Computed values

FeSi2 (Cmce)
functional: PBE0
spin moment per Fe atom: 0.00 Bohr magnetons

spinel ZnFe2O4 (Fd-3m)
functional: LAK
spin moment per Fe atom: 4.00 Bohr magnetons
spin moment per O atom: 0.32 Bohr magnetons
measured: ordered moment = 3 μB (single crystal, for Fe, 6 K, single-crystal neutron diffraction)

spinel iron orthogermanate
functional: revPBE
spin moment per Fe atom: 3.43 Bohr magnetons
measured: ordered moment = 3 μB (for Fe, give or take 0.1, in a non-coplanar order with six propagation vectors, by neutron diffraction, on a single crystal)

clinopyroxene CaFeSi₂O₆
functional: rev-vdW-DF2
spin moment per Fe atom: 3.40 Bohr magnetons

daubréelite (iron chromium sulfide)
functional: GGA-PBE
spin moment per Fe atom: 2.93 Bohr magnetons
spin moment per Cr atom: 2.54 Bohr magnetons
measured: ordered moment = 4.2 μB (for Fe, at 4.2 K, by neutron diffraction, on a powder), ordered moment = 2.9 μB (for Cr, 4.2 K, neutron powder diffraction)

BaFeSi4O10 (P4/ncc)
functional: vdW-DF2
spin moment per Fe atom: 3.33 Bohr magnetons

iron molybdenum oxide (Fe₂Mo₃O₈) (No. 186)
functional: GGA-PBEsol
spin moment per Fe atom: 3.23 Bohr magnetons
spin moment per Mo atom: 0.06 Bohr magnetons
measured: ordered moment = 4.61 μB (hexagonal polar, for Fe, 1.7 K, neutron powder diffraction)

Tb3Fe5O12 (Ia-3d)
functional: revPBE+D3
remark: 4f moments left out
spin moment per Fe atom: 3.56 Bohr magnetons

marcasite iron ditelluride (No. 58)
functional: revTPSS
spin moment per Fe atom: 0.00 Bohr magnetons

szomolnokite (FeSO₄·H₂O) (No. 15)
functional: rev-vdW-DF2
spin moment per Fe atom: 3.33 Bohr magnetons

Heusler Fe₂VSn
functional: GGA-PBE
spin moment per Fe atom: 1.46 Bohr magnetons
spin moment per V atom: 0.00 Bohr magnetons

potassium ferrite (KFeO₂) (No. 61)
functional: r²SCAN0
spin moment per Fe atom: 3.82 Bohr magnetons
measured: ordered moment = 3.91 μB (for Fe)

L12 Fe₃Pt (No. 221)
functional: PBE+D3
spin moment per Fe atom: 2.67 Bohr magnetons
spin moment per Pt atom: 0.39 Bohr magnetons
measured: ordered moment = 2.7 μB (Cu3Au type, for Fe, 4.2 K, atomically ordered), ordered moment = 0.5 μB (ordered fcc, for Pt)

diiron arsenide (Fe₂As) (No. 129)
functional: HSEsol
spin moment per Fe atom: 3.05 Bohr magnetons
measured: ordered moment = 2.05 μB (Cu2Sb type, for Fe, M(II) site)

cubic cesium sodium iron chloride
functional: vdW-DF3-opt2
spin moment per Fe atom: 3.83 Bohr magnetons
measured: ordered moment = 3.4 μB (for Fe, 1.5 K, neutron powder diffraction)

rhombohedral bismuth ferrite (No. 161)
functional: RPBE
spin moment per Fe atom: 3.55 Bohr magnetons
measured: ordered moment = 3.7 μB (perovskite, for Fe, neutron diffraction)